Computed values

CuAg3I4 (P-43m) by vdW-DF => volume per atom 37.5 Å3/atom
HfTaCu2 (P-6m2, No. 187) by r2SCAN => volume per atom 16.0 Å3/atom
Heusler TiPd2Sn (Fm-3m) by LDA => volume per atom 15.8 Å3/atom
hcp elemental cadmium (P63/mmc, No. 194) by PBE => volume per atom 22.4 Å3/atom [expt.: volume = 21.59 Å³/atom (diffraction)]
beryllium (Be) (P63/mmc, No. 194), at 10 GPa by PBE+D3 => volume per atom 7.1 Å3/atom [expt.: Be (P63/mmc) at ambient pressure: volume = 8.11 Å³/atom (diffraction)]
BAl2As3 (I-4m2, No. 119) by PET-OMAD-S+D3(BJ) (machine-learned potential) => volume per atom 19.1 Å3/atom
TiRuNiAl (P4mm, No. 99) by AM05 => volume per atom 13.1 Å3/atom
AgCu2Sn (P-6m2, No. 187) by rev-vdW-DF2 => volume per atom 18.6 Å3/atom
wurtzite SiGe (P63mc) by r2SCAN => volume per atom 21.3 Å3/atom
AuCu3-type lanthanum tristannide by PBE => volume per atom 27.9 Å3/atom [expt.: volume = 27.17 Å³/atom (diffraction)]
cubic zinc(II) sulfide, +1% biaxial strain in the (001) plane by Stillinger-Weber (force field) => volume per atom 19.9 Å3/atom [expt.: unstrained ZnS (F-43m): volume = 19.09 Å³/atom (diffraction)]
cubic boron monoarsenide by GFN1-xTB (tight binding) => volume per atom 13.1 Å3/atom [expt.: volume = 13.63 Å³/atom (diffraction)]